DFT results

Crystal & Space group & Case & Theory & Result & observed \\
\hline
Sn$_{2}$SiGeSe$_{8}$ & Pmmm & - & r2SCAN & density 5.280 g/cm³; mean distance to the nearest neighbour 2.558 Å; lattice constant a 3.809 Å; lattice constant b 8.845 Å; lattice constant c 9.054 Å; mean distance from the Se site to its first shell of neighbours 2.627 Å & - \\
HgS & P6$_{3}$mc & - & PBE & density 7.145 g/cm³; mean distance to the nearest neighbour 2.598 Å; lattice constant a 4.244 Å; lattice constant c 27.73 Å; mean distance from the Hg site to its 4 nearest neighbours 2.599 Å & HgS (cinnabar, P3121): density = 8.176 g/cm³ (synthetic) \\
TaWS2Se2 & P-6m2 & - & PBE+D3(BJ) & density 8.434 g/cm³; mean distance to the nearest neighbour 2.501 Å; lattice constant a 3.290 Å; lattice constant c 12.33 Å; mean distance from the W site to its 6 nearest neighbours 2.535 Å & - \\
TiZrPb$_{2}$O$_{6}$ & Pmm2 & - & PBE & density 7.521 g/cm³; mean distance to the nearest neighbour 2.044 Å; lattice constant a 4.035 Å; lattice constant b 7.987 Å; lattice constant c 4.450 Å; mean distance from the Zr site to its 6 nearest neighbours 2.138 Å & - \\
CrTiPb$_{2}$O$_{6}$ & P4/mmm & - & PBE & density 8.382 g/cm³; mean distance to the nearest neighbour 2.110 Å; lattice constant a 3.920 Å; lattice constant c 7.866 Å; mean distance from the Pb site to its 12 nearest neighbours 2.775 Å & - \\
SrRuO3 & Cmcm & - & LDA & density 6.799 g/cm³; mean distance to the nearest neighbour 2.072 Å; lattice constant a 3.187 Å; lattice constant b 9.882 Å; lattice constant c 7.343 Å; shortest distance from Ru to another atom 1.922 Å & SrRuO3 (orthorhombic, Pnma): density = 6.484 g/cm³ \\
GeCuPF & P4/mmm & - & r2SCAN & density 5.285 g/cm³; mean distance to the nearest neighbour 2.220 Å; lattice constant a 3.629 Å; lattice constant c 4.441 Å; mean distance from the Ge site to its 2 nearest neighbours 2.220 Å & - \\
Ga$_{2}$Fe$_{3}$Cr$_{3}$ & Amm2 & - & PBEsol & density 8.244 g/cm³; mean distance to the nearest neighbour 2.429 Å; lattice constant a 4.101 Å; lattice constant b 5.065 Å; lattice constant c 8.979 Å; mean distance from the Ga site to its 12 nearest neighbours 2.570 Å & - \\
V2WMoO8 & P-6m2 & - & rev-vdW-DF2 & density 6.410 g/cm³; mean distance to the nearest neighbour 1.996 Å; lattice constant a 2.788 Å; lattice constant c 19.61 Å; mean distance from the O site to its 3 nearest neighbours 1.996 Å & - \\
FeCo3O8 & R-3 & - & PBE & density 6.114 g/cm³; mean distance to the nearest neighbour 1.886 Å; lattice constant a 6.522 Å; lattice constant c 7.978 Å; mean distance from the O site to its 4 nearest neighbours 1.994 Å & - \\
SnPbAg$_{2}$S$_{4}$ & C2/m & - & PBEsol & density 6.891 g/cm³; mean distance to the nearest neighbour 2.671 Å; lattice constant a 12.47 Å; lattice constant b 3.872 Å; lattice constant c 6.810 Å; β of the conventional cell 101.0 ° & - \\
HfNb3O8 & P-42m & - & r2SCAN & density 7.475 g/cm³; mean distance to the nearest neighbour 2.004 Å; lattice constant a 5.031 Å; lattice constant c 5.137 Å; mean distance from the Nb site to its 4 nearest neighbours 2.012 Å & - \\
1T-PtSe$_{2}$ & P$\bar{3}$m1 & - & r2SCAN+D3(BJ) & density 9.323 g/cm³; mean distance to the nearest neighbour 2.514 Å; lattice constant a 3.732 Å; lattice constant c 5.213 Å; mean distance from the Se site to its 3 nearest neighbours 2.514 Å & density = 9.53 g/cm³, a = 3.724, c = 5.062 Å (trigonal, C6) \\
cubic PbCsF$_{3}$ & Pm$\bar{3}$m & +1.5% biaxial strain parallel to (001) & PBEsol & density 5.804 g/cm³; mean distance to the nearest neighbour 2.614 Å; shortest distance from F to its first shell of neighbours 2.390 Å; longest distance from F to its first shell of neighbours 2.438 Å; strain normal to the (001) plane -0.512 % & unstrained PbCsF3 (Pm-3m): density = 6 g/cm³ \\
Ni$_{6}$FeMn & Fm$\bar{3}$m & -2.25% biaxial strain parallel to (001) & PBEsol & density 9.152 g/cm³; mean distance to the nearest neighbour 2.420 Å; shortest distance from Mn to its first shell of neighbours 2.420 Å; longest distance from Mn to its first shell of neighbours 2.479 Å; strain normal to the (001) plane 2.471 % & - \\
HfZrPb$_{2}$O$_{6}$ & P4mm & - & PBEsol & density 9.114 g/cm³; mean distance to the nearest neighbour 2.130 Å; lattice constant a 5.811 Å; lattice constant c 4.210 Å; mean distance from the Hf site to its 5 nearest neighbours 2.047 Å & - \\
NiCo$_{2}$Si$_{3}$ & P$\bar{3}$m1 & - & PBE & density 6.624 g/cm³; mean distance to the nearest neighbour 2.400 Å; lattice constant a 3.940 Å; lattice constant c 4.864 Å; mean distance from the Si site to its 8 nearest neighbours 2.419 Å & - \\
HfZrC$_{2}$ & Pmmn & - & r2SCAN & density 9.558 g/cm³; mean distance to the nearest neighbour 2.325 Å; lattice constant a 3.304 Å; lattice constant b 4.673 Å; lattice constant c 6.610 Å; mean distance from the Hf site to its 6 nearest neighbours 2.327 Å & - \\
Fe2GeS4 & Fd-3m & - & PBEsol & density 4.704 g/cm³; mean distance to the nearest neighbour 2.257 Å; lattice constant a 9.592 Å; mean distance from the S site to its first shell of neighbours 2.237 Å & - \\
ReSTe & F$\bar{4}$3m & +0.75% biaxial strain parallel to (001) & PBE & density 8.630 g/cm³; mean distance to the nearest neighbour 2.508 Å; shortest distance from Te to its first shell of neighbours 2.829 Å; longest distance from Te to its first shell of neighbours 2.841 Å; strain normal to the (001) plane -0.629 % & - \\
AlIn$_{2}$YN$_{4}$ & I4/mmm & - & PBEsol & density 6.874 g/cm³; mean distance to the nearest neighbour 2.147 Å; lattice constant a 4.675 Å; lattice constant c 8.878 Å; mean distance from the Al site to its 2 nearest neighbours 1.988 Å & - \\
TiTaC$_{2}$ & P6$_{3}$mc & at a pressure of 5 GPa & PBEsol & density 8.699 g/cm³; mean distance to the nearest neighbour 2.070 Å; mean distance from the Ti site to its 4 nearest neighbours 2.095 Å & - \\
TlSe-type InKS$_{2}$ & - & - & r2SCAN & density 3.532 g/cm³; mean distance to the nearest neighbour 2.714 Å; lattice constant a 7.813 Å; lattice constant c 6.718 Å; mean distance from the K site to its 10 nearest neighbours 3.359 Å & a = 7.769, c = 6.672 Å (TlSe type, 298 K) \\
LuScSi2O7 & C2 & - & PBE & density 4.748 g/cm³; mean distance to the nearest neighbour 1.738 Å; lattice constant a 6.693 Å; lattice constant b 8.746 Å; lattice constant c 4.744 Å; β of the conventional cell 102.2 ° & - \\
zincblende GaN & - & -1.2% biaxial strain parallel to (110) & PBEsol & density 6.223 g/cm³; mean distance to the nearest neighbour 1.932 Å; shortest distance from Ga to its first shell of neighbours 1.932 Å; longest distance from Ga to its first shell of neighbours 1.941 Å; strain normal to the (110) plane 0.708 % & unstrained GaN (zincblende, F-43m): density = 6.095 g/cm³ \\
B2 ZnY & - & - & PBEsol & density 5.882 g/cm³; mean distance to the nearest neighbour 3.047 Å; lattice constant a 3.518 Å; mean distance from the Zn site to its 8 nearest neighbours 3.047 Å & a = 3.577 Å \\
rhombohedral Sb & R$\bar{3}$m & - & PBEsol & density 6.761 g/cm³; mean distance to the nearest neighbour 2.930 Å; lattice constant a 4.325 Å; lattice constant c 11.07 Å; mean distance from the Sb site to its 6 nearest neighbours 3.116 Å & density = 6.6 g/cm³ (293 K), a = 4.308 Å (A7, 298 K, hexagonal axes) \\
MgGeN$_{2}$ & R$\bar{3}$m & - & PBEsol & density 5.487 g/cm³; mean distance to the nearest neighbour 2.079 Å; lattice constant a 2.964 Å; lattice constant c 14.91 Å; mean distance from the Ge site to its 6 nearest neighbours 2.040 Å & MgGeN2 (Pna21): density = 4.41 g/cm³ (X-ray density, X-ray powder diffraction) \\
TiHf$_{3}$O$_{8}$ & Amm2 & - & PBE & density 8.889 g/cm³; lattice constant a 3.564 Å; lattice constant b 7.110 Å; lattice constant c 10.49 Å & - \\
NbTa$_{2}$C$_{3}$ & P$\bar{6}$2c & - & PBEsol & density 11.41 g/cm³; mean distance to the nearest neighbour 2.153 Å; lattice constant a 5.245 Å; lattice constant c 5.996 Å; mean distance from the C site to its 5 nearest neighbours 2.176 Å & - \\
C$_{3}$Si & P3m1 & - & PBE & density 3.251 g/cm³; mean distance to the nearest neighbour 1.653 Å; lattice constant a 2.826 Å; lattice constant c 4.734 Å; mean distance from the C site to its 4 nearest neighbours 1.724 Å & - \\
PbAgAu$_{4}$La$_{2}$ & R$\bar{3}$m & - & PBE & density 11.99 g/cm³; mean distance to the nearest neighbour 3.065 Å; lattice constant a 5.125 Å; lattice constant c 25.21 Å; mean distance from the Pb site to its 2 nearest neighbours 3.186 Å & - \\